DFT results

Q: What does PET-MAD-S 1.6 (machine-learned potential) give for GaIn3P3Sb (space group Pm, No. 6) (remark: without LO-TO splitting)?
A: The top optical phonon is 323 cm⁻¹.

Q: What does MACE-MPA-0 (machine-learned potential) give for Eu2InAl3 (space group R-3m)?
A: The elastic constant C44 is 46.40 GPa, the Poisson's ratio (Hill average) is 0.139, the longitudinal speed of sound in a polycrystal is 4.193 km/s, the transverse speed of sound in a polycrystal is 2.716 km/s and the elastic Debye temperature is 310.2 K.

Task: estimate the DFT-PBE result for CN2Ta2W (space group Amm2, No. 38).
Answer: energy of formation -0.7 eV per atom

Q: What does DFT-PBE give for Hf2N3Ru (space group P-3m1, No. 164)?
A: The density of states within about 0.4 eV of the Fermi level is 0.217 states/eV per atom.

Q: What does DFT-PBE give for w-aluminium nitride (uniaxial strain ∥ [0001]: -1.6%)?
A: The mean transverse strain is 0.339 %.

Experiment gives ZnTe (P63mc) a band gap of 2.3 eV (nanostructure, micro-photoluminescence of single nanowires at room temperature).
Task: estimate the GW (G0W0@PBE) result for wurtzite zinc telluride (space group P63mc, No. 186).
Answer: calculated smallest direct gap 2.081 eV

Q: What does PET-MAD-S 1.6 (machine-learned potential) give for P2TaV (space group Pmm2, No. 25) (remark: without LO-TO splitting)?
A: The top optical phonon is 394 cm⁻¹.

As measured, GaN (P63mc) has a volume of 11.52 Å³/atom (diffraction).
Task: estimate the DFT-PBE result for zinc-blende gallium mononitride.
Answer: volume 12 Å³ per atom

Q: What does HSEsol give for BiIn2LaO6 (space group P-3m1, No. 164)?
A: The calculated smallest direct gap is 3.604 eV.

Task: estimate the PET-OMAD-S (machine-learned potential) result for BaHf2O6Sr (space group P4/mmm, No. 123) ((001) plane strained biaxially by -1%).
Answer: volume 14 Å³ per atom

Task: estimate the DFT-PBE result for ordered Mg0.5Zn0.5O (space group P3m1, No. 156) (uniaxial strain ∥ [0001]: -2%).
Answer: volume 12 Å³ per atom

Q: What does DFT-PBE give for NaCl-type cerium monoxide ((111) plane strained biaxially by -1.5%) (remark: doubtful)?
A: The density of states within about 0.2 eV of the Fermi level is 2.484 states/eV per atom.

Task: estimate the rev-vdW-DF2 result for MnSn (space group P213, No. 198).
Answer: energy of formation 0.2 eV per atom

Q: What does DFT (LDA) give for SrNiSnH (space group P4/nmm) (+2.4% biaxial strain in the (100) plane, other dimensions held)?
A: The density of states within about 0.2 eV of the Fermi level is 0.352 states/eV per atom, the energy relative to the unstrained cell is 7.130 meV/atom and the mean in-plane stress, positive in tension is 2.619 GPa.

Q: What does DFT-PBE give for thortveitite-type indium pyrosilicate (remark: doubtful)?
A: The hole mass (harmonic mean over directions) is 5.843 m_e.

Q: What does DFT (LDA) give for CsIKNO8 (space group I-4m2, No. 119) (remark: doubtful: the average over energy may be far from the value at the Fermi level itself, and can even change the other way)?
A: The density of states within about 0.4 eV of the Fermi level is 0.632 states/eV per atom.